{"formula": "tetragonal perovskite PTO", "xc": "GGA-PBE", "remark": "doubtful: it relaxed to a cell whose proportions differ from the given one's by over 8%", "mean atomic volume [Å³/atom]": 14.1, "expt.": "volume 12.67 Å³/atom (158 K, diffraction)"}
{"formula": "hcp magnesium metal", "case": "-3.6% biaxial strain in the (11-20) plane", "xc": "MACE-MPA-0 (machine-learned potential)", "mean atomic volume [Å³/atom]": 22.1, "expt.": "unstrained Mg (P63/mmc): volume 23.24 Å³/atom (diffraction)"}
{"formula": "GeSi7", "sg": "P-4m2, tetragonal", "xc": "GGA-PBE", "mean atomic volume [Å³/atom]": 20.8}
{"formula": "Ge2Bi2Se5", "sg": "P-3m1, trigonal", "xc": "rev-vdW-DF2", "mean atomic volume [Å³/atom]": 26.1}